CuAgZnSiSTe3 in P1, no. 1, under biaxial strain of -0.8% in the (001) plane | LDA | calculated smallest direct gap: 0.175 eV
VNi5 in F-43m, no. 216 | SevenNet-0 (machine-learned potential) (remark: without LO-TO splitting) | highest zone-center phonon: 486 cm-1
MnS2 in R-3m | r2SCAN+rVV10 | calculated band gap: 0.25 eV [measured: MnS2 (Pa-3): band gap 2.0 eV (approximate value quoted from Zhou et al.)]
BaMgAu2V2O8 in P-3, no. 147 | SCAN+rVV10 | volume: 13.5 Å³/atom
Fe2Pt in Cmmm, no. 65, with the lattice vectors of Fe2Co | HSE06 | magnetic moment: 2.21 μB/atom
TiCo2Si in Fm-3m, no. 225 | PBEsol | volume: 11.5 Å³/atom
InAl3N2As2 in P3m1, no. 156, at 10 GPa | PET-MAD-S 1.6 (machine-learned potential) | volume: 16.1 Å³/atom
MgTaGe in P4/nmm | PBEsol | resistivity times mean free path, ρλ (along c): 83.13 10⁻¹⁶ Ω m²
ordered Mg0.5Hg0.5Te in I-42d, no. 122 | PBEsol+D3(BJ) | lowest optical phonon at the zone centre (negative if imaginary): 17.62 cm⁻¹
YGa2Cu3O6 in C2/m, no. 12 | MACE-MPA-0 (machine-learned potential) | transverse speed of sound in a polycrystal: 2.875 km/s | elastic Debye temperature: 410.9 K
Heusler TiAu2In | PBEsol | Poisson's ratio (Hill average): 0.419
SrIrCoB2 in I-4m2, no. 119 | HSE06 | volume: 15.1 Å³/atom
RePd8 in I4/mmm | LDA | density of states within about 0.2 eV of the Fermi level: 1.030 states/eV per atom
AgHg2BSe4 in I-4, no. 82, under biaxial strain of -1.6% in the (001) plane | PBEsol | energy relative to the unstrained cell: 2.250 meV/atom | mean in-plane stress, positive in tension: -0.977 GPa
AlNb2Mo2W in Cm, no. 8 | r2SCAN | density of states within about 0.4 eV of the Fermi level: 0.749 states/eV per atom | shear modulus (Hill average): 69.94 GPa | Young's modulus (Hill average): 189.2 GPa | highest zone-centre vibration of the computed cell: 339.2 cm⁻¹ | energy of mixing from AlNb2Mo3 and AlNb2W3 in the Cmmm structure: 4.662 meV/atom | Poisson's ratio (Hill average): 0.353
TaPt2 in Immm, no. 71 | r2SCAN+SOC | volume: 15.8 Å³/atom [measured: TaPt2 (Cmcm): volume 15.90 Å³/atom (diffraction)]